GGA-PBEsol run on chalcopyrite CuAlS₂ finished: ΔEf = -0.84 eV atom⁻¹
rVV10 run on orthorhombic CH₄N₂Te [Pnma] finished: theoretical direct band gap = 2.428 eV
HSE06 hybrid DFT run on monoclinic Rb₃NbCO₈ [Cm] finished: cell volume per atom = 18.0 Å³/atom
r2SCANh run on rhombohedral Ag₃GeF₇ [R3m] finished: theoretical direct band gap = 2.303 eV, median photon energy hν for optical transitions = 11.21 eV
MACE-MPA-0 (machine-learned potential) run on Ti3TaCN [Amm2] finished: ΔEf = -0.96 eV atom⁻¹
r2SCAN meta-GGA run on orthorhombic Ga₅N₂P₂As [C222₁] finished: ΔEf = -0.36 eV atom⁻¹
r2SCAN meta-GGA run on Si4CSn3 [Pmm2] finished: ΔEf = 0.39 eV atom⁻¹
rVV10 run on C22H8NiO6S12 [P21/c] finished: cell volume per atom = 14.1 Å³/atom; vs experimental value: volume 14.38 Å³/atom (290 K, diffraction)